cubic Zr7AlN2 (Fm-3m); DFT (PBEsol); E_form: -0.88 eV atom⁻¹
monoclinic ordered GeS0.4Se1.6 (C2/m), on the lattice of Sn5S2Se8; rev-vdW-DF2; average DOS within approximately ±0.4 eV of the Fermi level: 0.434 states/eV per atom
rhombohedral ordered In0.375Ga0.625As (R3m), R3m order with 25% unlike pairs; HSE06 hybrid DFT; theoretical energy gap: 0.59 eV
tetragonal TaAu5 (P4/mmm); SevenNet-l3i5 (machine-learned potential); E_form: -0.04 eV atom⁻¹
HfScRu (Pmmm), +0.75% uniaxial strain along [010]; r2SCAN meta-GGA; d_max from Sc to its first coordination shell: 3.245 Å; avg. transverse strain ε_T: -0.254 %
rhombohedral Sr2Pt (R-3m); HSE06 hybrid DFT; theoretical energy gap: 0.00 eV
rhombohedral polonium; optB88-vdW (remark: doubtful); mean atomic volume: 37.5 Å³/atom; vs experiment: volume 36.61 Å³/atom (diffraction)
orthorhombic Zn6Te5S (I222); r2SCAN meta-GGA; theoretical smallest valence-to-conduction band gap at the same k-point: 1.085 eV
trigonal WHfS2Te2 (P-3m1); r²SCAN+D3(BJ); E_form: -0.66 eV atom⁻¹
trigonal Cs2LiCoI6 (P-3m1); HSE06 hybrid DFT; theoretical energy gap: 1.79 eV
monoclinic Sn2TiSe3Te3 (Cm); SCAN; average DOS within approximately ±0.2 eV of the Fermi level: 0.279 states/eV per atom
monoclinic ordered NiSe1.5S0.5 (C2/m), C2/m order with 42% unlike pairs; r²SCAN+D3(BJ); theoretical energy gap: 0.00 eV
monoclinic ordered Rb0.5Li0.5HBrCl (C2), +2.4% uniaxial strain along [010]; DFT-LDA; electron band mass: 0.39 m_e
KMgBiCl6 (P312), at 3 GPa; HSE06+BSE; lowest direct exciton binding energy: 0.963 eV; photon energy of the first optically allowed exciton resonance: 4.071 eV; onset of the high-absorption region (α ≥ 10/μm): 4.001 eV; R(589 nm): 11.71 %; refractive index at 589 nm: 2.040
tetragonal Ta3V4 (I4/mmm); MACE-MPA-0 (machine-learned potential); VRH shear modulus G: 34.32 GPa; E_VRH: 96.62 GPa; C11: 261.3 GPa; C12: 132.6 GPa; C13: 129.6 GPa; C33: 262.1 GPa
tetragonal LaLuAl2O6 (P4/mmm); rSCAN (remark: doubtful: it includes the strain energy of another functional's geometry); E_form: -3.59 eV atom⁻¹